Calculated properties

Calculations on Pb<sub>2</sub>SSe (R-3m, rhombohedral) ((11-20)-plane biaxial strain: +2%) with PET-OMAD-S (machine-learned potential) yield an energy relative to the unstrained cell of 5.607 meV/atom and a mean in-plane stress, positive in tension of 1.596 GPa.
With LDA, we obtain for HfZrNi<sub>2</sub>Si<sub>4</sub> (Pm, monoclinic) ((001)-plane biaxial strain: +1.5%) a longest distance from Ni to its first shell of neighbours of 2.713 Å and a strain normal to the (001) plane of -1.683 %.
Calculations on Ga<sub>7</sub>P<sub>4</sub>Sb<sub>3</sub> (Cm, monoclinic) ((001)-plane biaxial strain: -1.5%) with GGA-PBE yield an energy relative to the unstrained cell of 4.358 meV/atom and a mean in-plane stress, positive in tension of -1.860 GPa.
Calculations on PbHgS<sub>2</sub> (I4/mcm, tetragonal) with r²SCAN+rVV10 yield a volume of 22.6 Å³/atom.
Calculations on Se (C2/m) with PW91 yield a mean Fermi velocity of 5.661 10⁵ m/s.
Calculations on SiGe (R-3m, rhombohedral) with GFN1-xTB (tight binding) yield a volume of 23.2 Å³/atom.
Calculations on B2 nickel beryllide with r²SCAN yield a density of states within about 0.2 eV of the Fermi level of 0.461 states/eV per atom, a mean Fermi velocity of 4.585 10⁵ m/s, a shear modulus (Hill average) of 104.7 GPa, a Young's modulus (Hill average) of 266.9 GPa, an elastic constant C44 of 153.3 GPa and a melting point of 1919 K. Experimentally, it has a Young's modulus of 186 GPa and a melting point of 1471 °C.
With revTPSS, we obtain for Al<sub>5</sub>PAs<sub>4</sub> (R3m, rhombohedral) ((0001)-plane biaxial strain: +0.5%) a calculated smallest direct gap of 2.238 eV.
With PET-MAD-S 1.6 (machine-learned potential), we obtain for Hg4S3Se (P3m1) a formation energy of -0.23 eV/atom.
With GGA-PBE, we obtain for ScInN<sub>2</sub> (R-3m, rhombohedral) a lowest optical phonon at the zone centre (negative if imaginary) of 124.1 cm⁻¹ and a mean electronic relative permittivity of 9.240.
Calculations on TaWS2Se2 (C2/m) with PBE+D3(BJ) yield a mean distance from the W site to its 6 nearest neighbours of 2.514 Å.
With PW91, we obtain for InGaO3 (R32) a calculated smallest direct gap of 1.582 eV. Experiment gives InGaO3 (β-Ga2O3 type, C2/m) a band gap of 3.3 eV (approximate).
Calculations on ZnPdSr₂Si₆ (Cm) (at 10 GPa) with GGA-PBE yield a volume of 17.2 Å³/atom.
With PBE+D3(BJ), we obtain for NiPS<sub>3</sub> (nickel phosphorus trisulfide) (C2/m, monoclinic) ((001)-plane biaxial strain: -0.5%) a longest distance from Ni to its first shell of neighbours of 2.404 Å and a strain normal to the (001) plane of 0.200 %.
Calculations on SnHf3O4H6 (Fm-3m) (at 12 GPa) with SevenNet-0 (machine-learned potential) yield a volume of 9.8 Å³/atom.
With rVV10, we obtain for ReTiMo2Te8 (Pmm2) a magnetic moment of 0.02 μB/atom.
Calculations on Li<sub>2</sub>CdZnP<sub>2</sub> (R3m, rhombohedral) with GGA-PBEsol (remark: doubtful) yield a mean electronic relative permittivity of 10.59 and a long-wavelength refractive index (mean over directions) of 3.255.
Calculations on Cu<sub>4</sub>Ag<sub>2</sub>GaSn (Amm2, orthorhombic) ((010)-plane biaxial strain: -1%) with r²SCAN yield a volume of 14.8 Å³/atom.
With GGA-PBE, we obtain for CdSnO<sub>3</sub> (cadmium metastannate) (Cm, monoclinic) a lattice constant a of 13.56 Å, a lattice constant b of 3.272 Å, a lattice constant c of 6.776 Å, a density of 6.976 g/cm³, a mean distance to the nearest neighbour of 2.119 Å and a β of the conventional cell of 117.9 °. When CdSnO3 (perovskite type, Pnma) is measured, the density is 7.615 g/cm³ (X-ray cell volume).
With LDA, we obtain for C2SiN4 (Pm) a volume of 7.3 Å³/atom.
Calculations on an isolated sheet of CdZnCl<sub>4</sub> with LDA yield an ionization potential of 8.11 eV.
With PET-OMat-S (machine-learned potential), we obtain for CoRu<sub>3</sub>GeSi<sub>3</sub> (Pm, monoclinic) a shear modulus (Hill average) of 93.13 GPa, a Young's modulus (Hill average) of 241.2 GPa, a Poisson's ratio (Hill average) of 0.295, a longitudinal speed of sound in a polycrystal of 6.351 km/s, a transverse speed of sound in a polycrystal of 3.423 km/s and an elastic Debye temperature of 477.1 K.
With MACE-MPA-0 (machine-learned potential), we obtain for MnNi<sub>4</sub> (R-3m, rhombohedral) (remark: without LO-TO splitting) a highest zone-center phonon of 264 cm-1.
With GGA-PBEsol, we obtain for BaTi<sub>2</sub>SnO<sub>6</sub> (P4/mmm, tetragonal) (keeping the PbTi<sub>2</sub>SnO<sub>6</sub> lattice) (remark: without LO-TO splitting) a highest zone-center phonon of 720 cm-1.